Calculated properties

| Compound | Symmetry | Method | Average volume per atom [Å³ per atom] | experimental value |
|---|---|---|---|---|
| triclinic Al4Sc2GaInO12 | P-1 | GGA-PBE | 11 | - |
| monoclinic W2PN3 | Cm | PET-OMat-S (machine-learned potential) | 11 | - |
| monoclinic Ga3SeS2 | C2/m | PBE+D3(BJ) | 23 | - |
| tetragonal GaIn3Te4 | I-42m | PET-OMAD-S (machine-learned potential) | 30 | - |
| monoclinic CdZnMgO3 | Cm | GGA-PBE | 14 | - |
| orthorhombic ZnCd2S2Se | Imm2 | PET-OMat-S+D3(BJ) (machine-learned potential) | 24 | - |
| orthorhombic TiGeO4 | Cmmm | r²SCAN | 10 | - |
| trigonal Ta3Cr2VC6 | P3 | DFT-LDA | 10 | - |
| rhombohedral Ge3Sn3N8 | R-3m | GGA-PBE | 12 | - |
| monoclinic Ga5Al3In2N10 | Pm | GGA-PBEsol | 10 | - |
| zinc blende ZnS | F-43m | PET-OMat-S+D3(BJ) (machine-learned potential) | 19 | volume = 19.84 Å³/atom (diffraction) |
| rhombohedral ZnMgO2 | R-3m | GGA-PBEsol | 10 | - |
| tetragonal TaAlPb2O6 | P4/mmm | GGA-PBEsol | 12 | - |
| quartz-type GeO2 | - | SevenNet-l3i5 (machine-learned potential) | 14 | volume = 13.54 Å³/atom (298 K, diffraction) |
| CsFe2As2 | I4/mmm | MACE-MPA-0 (machine-learned potential) | 22 | - |
| triclinic Ga2InAl3As6 | P1 | GGA-PBEsol | 24 | - |
| orthorhombic Pt2GeSi | Pmn21 | PET-OMAD-S (machine-learned potential) | 15 | - |
| orthorhombic Ni3Nb | Pmmn | MACE-MPA-0 (machine-learned potential) | 12 | volume = 12.44 Å³/atom (diffraction) |
| cubic Cs4IBr3 | Im-3m | MS2 | 43 | - |
| rhombohedral GaTe | R3m | PET-OMat-S+D3(BJ) (machine-learned potential) | 30 | GaTe (C2/m): volume = 29.94 Å³/atom (diffraction) |
| hcp Sc | P63/mmc | GGA-PBEsol | 24 | volume = 24.81 Å³/atom (diffraction) |
| orthorhombic AuAg3Na4Te2Se2 | Fmm2 | PET-MAD-S 1.6 (machine-learned potential) | 24 | - |
| monoclinic SnSiS2Se2 | Pm | PET-OMat-S+D3(BJ) (machine-learned potential) | 22 | - |
| orthorhombic ZnCd3S2Te2 | Cmm2 | GGA-PBE | 29 | - |